DFT results

Calculations on Cs2I6Se [Fm-3m] with GGA-PBEsol yield an average volume per atom of 40.8 Å^3/atom.
Measurements on SnZr3 (Pm-3n) find a volume of 22.31 Å³/atom (diffraction). With GGA-PBEsol, we obtain for SnZr3 [P6_3/mmc] an average volume per atom of 21.5 Å^3/atom.
Calculations on Cr2MnSe6Si [R3] (-1% equibiaxial strain in (0001)) with r²SCAN yield an average volume per atom of 20.3 Å^3/atom.
Calculations on Pb5Se3Te2 [R-3m] with MACE-MPA-0 (machine-learned potential) yield an average volume per atom of 32.2 Å^3/atom.
When Cl5K2MoO (Pnma) is measured, the volume is 25.21 Å³/atom (diffraction). Calculations on Cl5K2MoO [I4mm] with HSE yield an average volume per atom of 26.9 Å^3/atom.
With PET-OMat-S+D3(BJ) (machine-learned potential), we obtain for AgIn2LiTe4 [Fmm2] an average volume per atom of 32.5 Å^3/atom.
With optB88-vdW, we obtain for Cr2S3Se [P3m1] (+0.5% equibiaxial strain in (0001)) an average volume per atom of 17.4 Å^3/atom.
Measurements on Ga2Se3 (Cc) find a volume of 24.56 Å³/atom (diffraction). With rev-vdW-DF2, we obtain for Ga2Se3 [Pnma] an average volume per atom of 26.1 Å^3/atom.
Experimentally, unstrained KPrS2 (R-3m) has a volume of 27.77 Å³/atom (302 K, diffraction). With SevenNet-l3i5 (machine-learned potential), we obtain for KPrS2 [R-3m] (-0.8% equibiaxial strain in (0001)) an average volume per atom of 28.5 Å^3/atom.
Calculations on MnPd4Pt [C2/m] with CHGNet 0.3.0 (machine-learned potential) yield an average volume per atom of 15.3 Å^3/atom.
Calculations on Co5Si3 [Cmmm] with GGA-PBEsol yield an average volume per atom of 10.2 Å^3/atom.
In experiments on Te3Zr (P21/m) at ambient pressure, the volume is 28.95 Å³/atom (293 K, diffraction). Calculations on Te3Zr [Cmcm] (4.5 GPa) with rev-vdW-DF2 yield an average volume per atom of 26.9 Å^3/atom.